We ran DD-r2SCANH with spin-orbit coupling on cubic Cs2PbHgF6 (Fm-3m) and found that its theoretical band gap is 5.1 eV.
Experiment gives Ba2La2ZnW2O12 (R-3) a band gap of 3.75 eV (powder, diffuse reflectance). We ran DFT-HSE06 on rhombohedral Ba2La2ZnW2O12 (R-3) and found that its theoretical band gap is 4.8 eV.
We ran DFT-HSE06 on orthorhombic LuHfF7 (Imm2) and found that its theoretical band gap is 8.8 eV.
When monoclinic lutetium oxychloride (C2/m) (start: r²SCAN) is calculated with GW (G₀W₀@r2SCAN), the theoretical band gap is 7.3 eV.
When trigonal KNaThF6 (P-3) is calculated with DFT-HSE06, the theoretical band gap is 9.4 eV.
We ran DFT-HSE06 on monoclinic LiSr2SiO4F (P21/m) and found that its theoretical band gap is 6.7 eV.
We ran r2SCAN+U on rhombohedral KFe3O5 (R32) and found that its theoretical band gap is 2.4 eV.
Experiment gives Cu4TiSe4 (cubic, sulvanite-related 2x2x2 superstructure, F-43c) a band gap of 1.15 eV (film, spectroscopic ellipsometry). When tetragonal Cu4TiSe4 (I-42m) is calculated with r2SCAN+rVV10, the theoretical band gap is 1.4 eV.
When K2NbO3F (I4mm) is calculated with DFT-HSE06, the theoretical band gap is 3.1 eV.
We ran r2SCANh on orthorhombic SiH2S3 (Cmc21) and found that its theoretical band gap is 4.3 eV.
When tetragonal LiBaSeF (P4/nmm) is calculated with DFT-HSE06, the theoretical band gap is 4.1 eV.
When Cd3AsI3 (Cm) (start: r²SCAN) is calculated with GW (G₀W₀@r2SCAN), the theoretical band gap is 2.0 eV.
We ran r2SCAN+rVV10 on orthorhombic NaCaVO4 (Cmcm) and found that its theoretical band gap is 4.1 eV.
When hexagonal LiCaSb (P63mc) is calculated with DFT-HSE06, the theoretical band gap is 0.9 eV.
We ran DFT-HSE06 on monoclinic NaCo2O3(OH) (P21/m) and found that its theoretical band gap is 4.0 eV.
We ran DFT-r2SCAN on tetragonal TiVC2 (I41/amd) and found that its theoretical band gap is 0.0 eV.